Computed values

- Au4 Ga1 Pt2 [P4/mmm, tetragonal]: r²SCAN volume 16.4 Å³/atom
- Bi1 Cr1 O3 [R3c, rhombohedral], gap: G0W0, wavelength: 193, thickness: 500: r²SCAN+U theoretical Kane energy of the transition across the least direct gap 0.07 eV
- Ca2 Cu1 O6 Ta1 [P21/c, monoclinic]: r²SCAN+U formation energy -2.69 eV/atom
- Ba2 O6 V1 W1 [Fm-3m, cubic]: HSE06, on the structure from r²SCAN+U, of the electrons alone, at long wavelengths birefringence 0.000, refractive index 2.552
- zircon-type TaBO4, temperature: 300, grain: 20: r²SCAN lattice thermal conductivity in its best direction at 300 K by the Boltzmann equation in r2SCAN 51.93 W/(m K), mean lattice thermal conductivity with one isotope of each element at 300 K by the Boltzmann equation in r2SCAN 46.25 W/(m K), share of the heat-carrying phonons' scattering that is by four-phonon collisions at 300 K by the Boltzmann equation in r2SCAN 2.0 %, free path beyond which half of the heat is carried at 300 K by the Boltzmann equation in r2SCAN 188.3 nm, lattice thermal conductivity along a at 300 K by the Boltzmann equation in r2SCAN 43.17 W/(m K), lattice thermal conductivity along b at 300 K by the Boltzmann equation in r2SCAN 43.17 W/(m K)
- Al2 Ga4 P4 S3 [Pmn21, orthorhombic]: r²SCANh theoretical band gap 2.43 eV
- CsCuTeS3 [P213]: r²SCAN+rVV10 shear modulus 7 GPa, Young's modulus 19 GPa
- B6 H11 N5 O7 [P21, monoclinic], gap: HSE06, wavelength: 589, thickness: 500: an independent-particle absorption spectrum (r²SCAN, shifted to HSE06's gap) theoretical height of the onset of absorption above the band gap 0.62 eV, refractive index at 589 nm 1.60, birefringence at 589 nm 0.221
- Ba1 Cd2 Se5 Zn2 [P-4m2, tetragonal], wavelength: 355, thickness: 2000, diameter: 80, bias: 5, gap: HSE06, bands: semilocal: AMSET (on r²SCAN's bands) mobility of electrons in the photodiode 157.8 cm²/(V s), mobility of holes in the photodiode 6.2 cm²/(V s)
- Ge3 O8 Zn2 [P4332, cubic], temperature: 300: Boltzmann equation in PET-MAD, on a structure that the potential relaxed and DFT didn't mean lattice thermal conductivity at 300 K by the Boltzmann equation in a learned potential 11.16 W/(m K), lattice thermal conductivity in its best direction at 300 K by the Boltzmann equation in a learned potential 11.16 W/(m K), lattice thermal conductivity in its worst direction at 300 K by the Boltzmann equation in a learned potential 11.16 W/(m K), ratio of the best direction's lattice thermal conductivity to the worst's at 300 K by the Boltzmann equation in a learned potential 1.00, mean lattice thermal conductivity with one isotope of each element at 300 K by the Boltzmann equation in a learned potential 11.28 W/(m K), mean width of the phonons, as a share of their frequency, at 300 K by the Boltzmann equation in a learned potential 1.40 %
- As3 B4 P1 [P-43m, cubic], temperature: 300: Boltzmann equation in r²SCAN mean lattice thermal conductivity in r2SCAN at 300 K 393.7 W/(m K), lattice thermal conductivity in its worst direction at 300 K by the Boltzmann equation in r2SCAN 393.73 W/(m K), ratio of the best direction's lattice thermal conductivity to the worst's at 300 K by the Boltzmann equation in r2SCAN 1.00, mean width of the phonons, as a share of their frequency, at 300 K by the Boltzmann equation in r2SCAN 0.10 %, share of the lattice thermal conductivity that is tunnelling between modes at 300 K by the Boltzmann equation in r2SCAN 0.14 %
- Ge1 Sc5 Se5 [C2/m, monoclinic]: r²SCAN bulk modulus 73 GPa
- Ac2AgIn [Fm-3m], (331) surface: r²SCAN+rVV10 surface energy 0.91 J/m2
- GeSiSe3 [Imma]: r²SCAN density 4.34 g/cm³, energy above competing phases 366 meV/atom, cohesive energy 3.27 eV/atom, states at Fermi level 0.23 per eV per atom
- chalcopyrite TlAgTe2, (103) surface plane: r²SCAN+rVV10 surface energy 0.38 J/m2
- Hf4 N5 Nb1 [I4/m, tetragonal]: r²SCAN volume 11.4 Å³/atom
- Ge1 O1 S1 [I212121, orthorhombic]: r²SCANh theoretical band gap 3.59 eV
- Se2 Sn3 Te1 [P21/c, monoclinic], (101) surface plane: r²SCAN+rVV10 surface energy 0.33 J/m2
- rhombohedral LaAlO3, temperature: 600: HSE06 lattice thermal conductivity along c at 600 K by the Boltzmann equation in HSE06 5.65 W/(m K)
- In3 O2 [P-3m1, trigonal], (0001) surface plane: PBEsol surface energy 0.22 J/m2
- MgNb2N3 [P63/mcm], gap: HSE06, wavelength: 248, period: 100, width: 30, height: 150: Meep, on PBEsol wire-grid extinction ratio at 248 nm 53.2 dB, wire-grid transmittance at 248 nm 40 %
- Tl4RaSe7 [Pc]: an independent-particle absorption spectrum (r²SCAN+rVV10, shifted to HSE06's gap) theoretical height of the onset of absorption above the band gap 0.07 eV
- O6 Sr2 Ta1 Ti1 [Fm-3m, cubic]: G0W0@r²SCAN narrowing of the bands at the Fermi level by G0W0 from r2SCAN 5 %, occupied bandwidth by G0W0 from r2SCAN 0.59 eV, quasiparticle weight Z at the Fermi level by G0W0 from r2SCAN 0.57
- Al2 Se4 Si7 Zn3 [P-4m2, tetragonal]: r²SCAN density 3.61 g/cm³, energy above competing phases 46 meV/atom, cohesive energy 3.79 eV/atom
- S5 Sn3 Te1 [P31m, trigonal]: HSE06 theoretical least direct gap 1.84 eV
- Ag [I-43d]: r²SCAN volume 17.5 Å³/atom; vs measured: Ag (Fm-3m): volume 17.06 Å³/atom (diffraction)
- RbTlAl2O4 [R3]: r²SCAN volume 15.2 Å³/atom
- Co2 Fe7 [P-3m1, trigonal]: r²SCAN largest atomic moment 2.89 μB, magnetisation 2.49 T, size of the spin polarisation at Fermi level 23 %, lead of parallel spins over the best other order 150 meV per magnetic atom
- Ag1 Au2 Pd2 [Cmmm, orthorhombic]: r²SCAN formation energy -0.12 eV/atom
- Ag1 Ga1 Hg2 S4 [I-42m, tetragonal]: HSE06 theoretical band gap 1.22 eV
- CaDyTiTaO4N2 [Pc]: r²SCAN with the gap of HSE06, with independent particles film's extinction coefficient k at 193 nm 1.17, film's refractive index n at 193 nm 2.27
- B2 C1 Mg1 [Cmcm, orthorhombic]: r²SCAN shear modulus 121 GPa, Young's modulus 290 GPa